DFT results

WZrHfN3 (Imm2, #44) was studied in DFT-LDA (remark: doubtful: it includes the strain energy of another functional's geometry), where its E_form equals -1.8 eV per atom.
Ge2SbGaTe5 (P3m1, #156) was studied in rSCAN (remark: doubtful: it includes the strain energy of another functional's geometry), where its E_form equals -0.1 eV per atom.
Within SevenNet-0 (machine-learned potential), a two-dimensional crystal of SnCuO2 (P4mm, #99) (1 layer thick) (remark: doubtful: it includes the strain energy of another functional's geometry) is found to have an E_form of -0.9 eV per atom.
Al3Ga3AsP5 (Cm) was studied in r2SCAN+D3(BJ) (remark: doubtful: it includes the strain energy of another functional's geometry), where its E_form equals -0.6 eV per atom.
A two-dimensional crystal of CoI2 (cobalt iodide) (P-3m1, #164) (1 layer thick) was studied in rev-vdW-DF2, where its E_form equals -0.2 eV per atom.
Zn5S4Se (Imm2) was studied in PET-MAD-S 1.6 (machine-learned potential), where its E_form equals -1.0 eV per atom.
Within PBE+D3(BJ), MoW2S4Se2 (Cm, #8) is found to have an E_form of -0.8 eV per atom.
Within DFT (PBEsol), Al2Mg3Si3N8 (Pm, #6) is found to have an E_form of -1.2 eV per atom.
Within DFT (PBE), ScNiSi (Pnma) is found to have an E_form of -0.9 eV per atom.
RuIrSe4 (P2_1/c, #14) was studied in SCAN (remark: doubtful: it includes the strain energy of another functional's geometry), where its E_form equals -0.4 eV per atom.
Al3Ga2InAs2P4 (Cm, #8) was studied in PET-OMat-S (machine-learned potential), where its E_form equals -0.4 eV per atom.
Within PET-OMAD-S (machine-learned potential), a two-dimensional crystal of NbSSe (P6_3mc, #186) (1 layer thick) (remark: doubtful: it includes the strain energy of another functional's geometry) is found to have an E_form of -1.0 eV per atom.
Sn3TiS8 (R-3m, #166) was studied in PET-OMat-S (machine-learned potential), where its E_form equals -0.6 eV per atom.
Within PBEsol+D3(BJ), BiSb3Se3Te3 (Cm, #8) (remark: doubtful: it includes the strain energy of another functional's geometry) is found to have an E_form of -0.2 eV per atom.
Within PBEsol+D3, CuSbPCl (P3m1, #156) (remark: doubtful: it includes the strain energy of another functional's geometry) is found to have an E_form of -0.2 eV per atom.
Within DFT-LDA, a sheet of ZrMoS4 (Pmmn) (1 layer) is found to have an E_form of -1.2 eV per atom.
Within DFT (PBE), InAlN2 (R-3m) is found to have an E_form of -0.3 eV per atom.
Within PET-MAD-S 1.6 (machine-learned potential), Li4NF (I41/a) is found to have an E_form of -1.4 eV per atom.
Within PW91, KTaO3 (R-3) is found to have an E_form of -2.7 eV per atom. When KTaO3 (perovskite, Pm-3m) is measured, the formation enthalpy is -1408 kJ/mol (powder, calorimetry).
Within DFT (PBEsol), TaTiSi4 (P2/c, #13) is found to have an E_form of -0.6 eV per atom.
Pb3S2Se (I4/mmm) was studied in DFT (PBEsol), where its E_form equals -0.5 eV per atom.
Au2Cu2In3Sn (P3m1) was studied in revPBE+D3(BJ) (remark: doubtful: it includes the strain energy of another functional's geometry), where its E_form equals 0.0 eV per atom.
Within rVV10, TiPBr (P3m1, #156) is found to have an E_form of -0.9 eV per atom.
Al3GaH12 (R-3m) was studied in r2SCAN meta-GGA, where its E_form equals 0.0 eV per atom.